DFT results

We ran HSE06+D3 on Cd₂ZnTe₂Se in Cmc2₁ and found that its magnetic moment is 0.00 μB per atom.
When Ba2Bi2O5 in P21/c is calculated with r2SCAN+rVV10, the density is 7.79 g/cm3, the energy relative to competing phases is -37 meV/atom and the cohesive energy per atom is 4.80 eV/atom.
We ran HSE06 on Tl₂SnCl₆ (thallium hexachlorostannate) in Fm-3m and found that its calculated smallest direct gap is 3.69 eV.
We ran r2SCAN+U on CaLaFeWO₆ in Pc and found that its maximum on-site magnetic moment is 3.41 μ_B, its μ_0M is 0.28 T and its energy advantage of parallel spin alignment over the best alternative arrangement is -41 meV per magnetic atom.
When Ca₂In in Pnma is calculated with r2SCAN, the modulus of rigidity (G) is 18 GPa and the modulus of elasticity in tension is 45 GPa.
In the lab, NaMnO2 (Pmmn) shows a volume of 10.84 Å³/atom (diffraction). We ran r2SCAN+U on orthorhombic sodium manganese dioxide and found that its cell volume per atom is 10.8 Å3/atom.
When Ti3Ge2 in P4/mbm is calculated with r2SCAN, the density is 5.99 g/cm3, the energy relative to competing phases is 46 meV/atom, the cohesive energy per atom is 5.05 eV/atom and the electronic density of states at the Fermi level N(E_F) is 0.71 per eV per atom.
When BaV₃O₈ in P2₁/m is calculated with HSE06, the calculated smallest direct gap is 3.20 eV, the density is 4.25 g/cm3 and the energy relative to competing phases is -5 meV/atom.
We ran HSE06 on CuSi₂P₃ in Cc and found that its calculated VBM–CBM gap is 0.98 eV.
When CaMn4Al8 in I4/mmm is calculated with PBEsol, the cell volume per atom is 14.7 Å3/atom.
We ran r2SCAN+rVV10 on Ti₃Zn₂Ga in P4/mmm and found that its modulus of rigidity (G) is 70 GPa and its modulus of elasticity in tension is 177 GPa.
When Ni3Ir2 in R-3m is calculated with r2SCAN, the magnetic moment is 0.72 μB per atom.
When RbIrS2 in R-3m is calculated with HSE06, the calculated smallest direct gap is 2.48 eV.
When ilmenite-type NiMnO₃ is calculated with derived from the RPA on the spins' coupling (on r2SCAN+U's orbitals), the absolute total-energy difference between ferromagnetic order and the most favorable alternative spin ordering in the random-phase approximation is 95 meV per magnetic atom.
When MgCdTe2 in P-4m2 (light: lamp, lifetime: 1, gap: G0W0, bands: semilocal) is calculated with G0W0@r2SCAN, with r2SCAN's spin-orbit correction, the calculated absorber band gap in the cell is 2.53 eV.
In the lab, ZnWO4 (P2/c) shows a bulk modulus of 145 GPa (wolframite, powder, high-pressure x-ray diffraction). We ran a learned potential, Reuss's bound at 300 K, on a structure that the potential relaxed and DFT didn't on monoclinic zinc tungstate and found that its MLFF Reuss bound on the bulk modulus at T = 300 K is 153.1 GPa.
When In₂Se₂S in R3m is calculated with r2SCAN with spin-orbit coupling, the VB-edge spin splitting Δ_v from r2SCAN is 0.000 meV, the coefficient of the k-linear term in the valence-band-edge spin splitting calculated with r2SCAN is 0.00 eV Å, the Rashba contribution to the spin texture at the valence band edge (r2SCAN) is 0.00 %, the CBM spin splitting (r2SCAN) is 0.000 meV and the coefficient of the k-linear term in the conduction-band-edge spin splitting calculated with r2SCAN is 0.09 eV Å.
We ran PBEsol+DMFT at 600 K with a fixed double counting on Hf2Co17 in R-3m and found that its magnetic-ion character at the poorer band edge in DMFT, set to 0 if gapless or if a wide band determines the gap is 0.00 % and its DMFT lasting moment m averaged over the Co sites is 0.63 μ_B.
Experiment gives NaTe (phase not stated) a formation enthalpy of -173.3 kJ/mol, or -0.8981 eV/atom. When NaTe in Pbcn is calculated with HSE06, the E_f is -0.81 eV/atom.
We ran r2SCAN on Ag4TeS5 in I4/m and found that its density is 6.14 g/cm3, its energy relative to competing phases is 55 meV/atom, its cohesive energy per atom is 2.88 eV/atom and its electronic density of states at the Fermi level N(E_F) is 0.42 per eV per atom.
When Tl₃PaF₈ in Pm-3m (gap: HSE06, wavelength: 589, thickness: 500) is calculated with r2SCAN with independent particles and HSE06's gap, at 589 nm, the sub-direct-gap refractive index n(589 nm) is 1.81 and the birefringence at 589 nm (if below the direct band gap) is 0.000.
We ran r2SCAN on Zr₇Ir₃ in P6₃mc and found that its density is 9.52 g/cm3, its energy relative to competing phases is 28 meV/atom, its cohesive energy per atom is 6.78 eV/atom and its electronic density of states at the Fermi level N(E_F) is 0.85 per eV per atom.
We ran r2SCAN+U+rVV10 on Mg₅V₂O₁₀ in P2₁/m (nonmagnetic calculation) and found that its modulus of rigidity (G) is 39.8 GPa and its modulus of elasticity in tension is 106 GPa.
When ErCr4Al8 in I4/mmm is calculated with PBEsol, the cell volume per atom is 15.2 Å3/atom.